Task: estimate the r²SCAN+D3(BJ) result for CdI2-type VI$_2$ (-3% uniaxial strain along [1-100]).
Answer: largest spin moment on one atom 2.801 μB, energy relative to the unstrained cell 5.177 meV/atom and uniaxial stress, positive in tension -1.701 GPa

Task: estimate the optPBE-vdW result for CuNb2O6 in P-1 (remark: not the ground state).
Answer: largest spin moment on one atom 0.598 μB

Task: estimate the HISS result for Be$_3$Mn$_3$Se$_4$Te$_2$ in #156 (remark: not the ground state).
Answer: largest spin moment on one atom 4.590 μB

Q: What does r²SCAN+rVV10 give for strontium rhenium fluoride (SrReF$_6$) in #148?
A: The largest spin moment on one atom is 2.578 μB.

Task: estimate the LDA+U result for NiRe2O8 in P-3m1 (+3% biaxial strain in the (0001) plane, other dimensions held).
Answer: largest spin moment on one atom 1.796 μB, energy relative to the unstrained cell 9.723 meV/atom and mean in-plane stress, positive in tension 3.627 GPa

Q: What does r²SCAN+D4 give for CuSeO3 in P-1 (remark: not the ground state)?
A: The largest spin moment on one atom is 0.668 μB.
In the lab, CuSeO3 (P21/c) shows an ordered moment of 0.73 μB (for Cu, the larger of two copper sites' moments, at 1.5 K, by neutron diffraction, on a powder and a single crystal).

Q: What does HISS give for rubidium lithium molybdenum fluoride (Rb$_2$LiMoF$_6$) in #225 (on the lattice of K2LiMoF6)?
A: The largest spin moment on one atom is 1.996 μB.

Task: estimate the vdW-DF-C09 result for cesium iridium oxide (Cs$_4$IrO$_4$) in #12.
Answer: largest spin moment on one atom 1.530 μB

Task: estimate the DFT-HSE06 result for CuV2O6 in P-1 (+1% uniaxial strain along [001], other dimensions held).
Answer: largest spin moment on one atom 0.771 μB, energy relative to the unstrained cell 0.499 meV/atom and uniaxial stress, positive in tension 1.235 GPa
In experiments on unstrained CuV2O6 (triclinic, P-1), the ordered moment is 0.72 μB (for Cu, 0 K, powder neutron diffraction with NMR extrapolation).

Task: estimate the DFT-HSE06 result for magnesium cadmium cobalt oxide (MgCd$_2$CoO$_4$) in #160 (remark: not the ground state).
Answer: largest spin moment on one atom 2.585 μB

Q: What does PBEsol+SOC give for Rb2V2Br3Cl3 in Pm (remark: not the ground state)?
A: The largest spin moment on one atom is 2.602 μB and the largest orbital moment on one atom, in size is 0.022 μB.

Q: What does vdW-DF-C09 give for lithium ruthenium fluoride (LiRuF$_6$) in #149 (+1% biaxial strain in the (11-20) plane)?
A: The largest spin moment on one atom is 1.964 μB, the energy relative to the unstrained cell is 0.526 meV/atom and the mean in-plane stress, positive in tension is 0.725 GPa.

Task: estimate the r²SCANh result for calcium vanadium oxide (Ca$_5$VO$_6$) in #12 (-1% uniaxial strain along [010]) (remark: not the ground state).
Answer: largest spin moment on one atom 2.451 μB, energy relative to the unstrained cell 0.843 meV/atom and uniaxial stress, positive in tension -2.087 GPa

Task: estimate the DFT-HSE06 result for cesium vanadium sulfide (CsVS$_2$) in #15.
Answer: largest spin moment on one atom 0.015 μB

Q: What does MGGAC give for MnGa2S4 in I-4 (+3% biaxial strain in the (001) plane)?
A: The largest spin moment on one atom is 4.485 μB.

Task: estimate the PBEsol+U result for barium cobalt fluoride (BaCo$_2$F$_6$) in #162 (+1.6% uniaxial strain along [11-20]).
Answer: largest spin moment on one atom 2.774 μB